The (11-20) surface of Ca2LaBiO6 (R-3) (9.0 Å film) was studied in DFT-PBEsol, where its specific surface energy equals 0.9 J m-2.
In5Pt (I4/mcm) was studied in PET-OMat-S (machine-learned potential), where its average volume per atom equals 24 A^3/atom.
CrNa3SiCO7 (P21/m) was studied in HISS (remark: doubtful), where its mh* (harmonic average over directions) equals 3.787 m_e.
the AlTa2(101) surface (I4/mcm) (9.9-Å-thick slab) was studied in DFT (r2SCAN), where its WF equals 4.2 eV.
the GaRh2Sc4(0001) surface (R-3m) (21.8-Å-thick slab) was studied in HISS (remark: doubtful: it includes the strain energy of another functional's geometry), where its specific surface energy equals 1.1 J m-2.
Rh8Ir7CoTi8 (P2) was studied in DFT-PBEsol, where its density of states within about 0.4 eV of the Fermi energy equals 0.717 states/eV per atom and its ΔE_mix vs. P2/c TiIrRh and P2/c TiCoRh equals 2.921 meV atom⁻¹.
Within SG4, Nb2Ba3NaO9 (P-3m1) is found to have a density of states within about 0.4 eV of the Fermi energy of 0.675 states/eV per atom.
Within PET-OMat-S+D3(BJ) (machine-learned potential), a neutral Se vacancy in Te2Se (R3m) (48-atom cell, Te-rich) is found to have a ΔEf of 0.9 eV.
Within DFT-PBEsol, substitutional antimony on the chromium site (9-fold site) in Cr5B2P (Fmmm) (on 1 of 20 sublattice sites) is found to have an energy of substitution of 4.9 eV.
A neutral tantalum-on-iridium antisite defect (next to 10 Ir and 2 Ta) in Ir7Ta (Fm-3m) (simulation box of 32 atoms) was studied in DFT (r2SCAN), where its mean radial shift ⟨Δr⟩ of the defect's first neighbours (negative if inward) equals 0.010 Å and its maximum host-atom displacement Δr_max equals 0.103 Å.
Substitutional germanium on the aluminum site in AlV7 (R-3m) (on 1 of 4 sublattice sites) was studied in r2SCAN+SOC, where its energy of substitution equals -0.4 eV.
Substitutional copper on the zinc site in ZnLiCl3 (Cmc21) (on 1 of 6 sublattice sites) was studied in r2SCAN+D3(BJ), where its energy of substitution equals 2.4 eV.
Substitutional tantalum on the tungsten site in B2 MoW (on 1 of 16 sublattice sites) was studied in hybrid DFT (HSE06), where its energy of substitution equals -0.8 eV.
Cu3Ag2Co2 (C2/m) was studied in DFT (r2SCAN), where its density of states within about 0.2 eV of the Fermi energy equals 0.533 states/eV per atom, its spin polarization near the Fermi level equals -49.51 % and its max. atomic spin moment ms equals 1.914 Bohr magnetons.
In2Te5(II) (C2/c) was studied in rVV10, where its average volume per atom equals 36 A^3/atom. Experiment gives In2Te5 (C2/c) a volume of 35.19 Å³/atom (diffraction).
The (10-11) surface of Ir3Sn4 (R-3m) (3.6 Å film) was studied in DFT (r2SCAN), where its specific surface energy equals 1.1 J m-2.
AlGa2Pt2 (P-3m1) was studied in hybrid DFT (HSE06), where its density of states within about 0.2 eV of the Fermi energy equals 0.156 states/eV per atom.
Within SG4, the InPd6La2(10-11) surface (P-3m1) (15.5-Å-thick slab) (remark: doubtful: it includes the strain energy of another functional's geometry) is found to have a specific surface energy of 1.2 J m-2.
Within hybrid DFT (HSE06), the (10-10) surface of GdCd3 (P63/mmc) (11.4 Å film) (remark: doubtful: it includes the strain energy of another functional's geometry) is found to have a specific surface energy of 1.0 J m-2.
Ge substituting for Sb in Ti4CSb2P (P-3m1) (1 in 8) was studied in MGGAC, where its density of states within about 0.4 eV of the Fermi energy equals 0.598 states/eV per atom.
Within SOGGA, substitutional nickel on the niobium site in niobium(V) oxide (P-1) (on 1 of 8 sublattice sites) is found to have a net magnetic moment of the simulation cell (spin only) of 2.999 Bohr magnetons and a max. atomic spin moment ms of 1.061 Bohr magnetons.
the CuAl2-type NiTa2(100) surface (6.2-Å-thick slab) was studied in DFT-PBEsol, where its density of states within about 0.2 eV of the Fermi energy equals 1.198 states/eV per atom.
Substitutional cadmium on the gold site in ZnAuY2 (P4/mmm) (on 1 of 8 sublattice sites) was studied in DFT-PBEsol, where its density of states within about 0.4 eV of the Fermi energy equals 0.759 states/eV per atom.
Within WC, Al substituting for Sc in delafossite ScCuO2 (R-3m) (1 in 7) (remark: doubtful: it includes the strain energy of another functional's geometry) is found to have an energy of substitution of 1.7 eV.